ordered Ga₀.₅Al₀.₅N (space group R-3m, no. 166)
functional: AFQMC on the volume (with the RPA's size correction and r²SCAN's curve)
AFQMC equilibrium volume: 8.88 Å3/atom
bulk modulus from auxiliary-field quantum Monte Carlo: 262 GPa

beta-GaAlO₃
functional: AFQMC on the volume (with the RPA's size correction and r²SCAN's curve)
AFQMC equilibrium volume: 9.90 Å3/atom
bulk modulus from auxiliary-field quantum Monte Carlo: 187 GPa

MgGa2GeN4 (space group I-42m)
functional: AFQMC on the volume (with the RPA's size correction and r²SCAN's curve)
AFQMC equilibrium volume: 11.60 Å3/atom
bulk modulus from auxiliary-field quantum Monte Carlo: 179 GPa

BaSrSnO₄ (space group P4/nmm, no. 129)
functional: AFQMC on the volume (with the RPA's size correction and r²SCAN's curve)
AFQMC equilibrium volume: 15.49 Å3/atom
bulk modulus from auxiliary-field quantum Monte Carlo: 119 GPa

NaGe₂N₃ (space group Cmc2₁, no. 36)
functional: AFQMC on the volume (with the RPA's size correction and r²SCAN's curve)
AFQMC equilibrium volume: 12.23 Å3/atom
bulk modulus from auxiliary-field quantum Monte Carlo: 147 GPa

strontium tetraborate (space group Pmn2₁, no. 31)
functional: AFQMC on the volume (with the RPA's size correction and r²SCAN's curve)
AFQMC equilibrium volume: 8.32 Å3/atom
bulk modulus from auxiliary-field quantum Monte Carlo: 161 GPa
experimental value: volume = 8.37 Å³/atom (diffraction)

ordered Cd₀.₅Zn₀.₅Te (space group P-4m2, no. 115)
functional: AFQMC on the volume (with the RPA's size correction and r²SCAN's curve)
AFQMC equilibrium volume: 31.21 Å3/atom
bulk modulus from auxiliary-field quantum Monte Carlo: 48 GPa

dipotassium pentafluoroaluminate (space group P4/mmm, no. 123)
functional: AFQMC on the volume (with the RPA's size correction and r²SCAN+rVV10's curve)
AFQMC equilibrium volume: 16.02 Å3/atom
bulk modulus from auxiliary-field quantum Monte Carlo: 29 GPa
experimental value: volume = 16.45 Å³/atom (diffraction)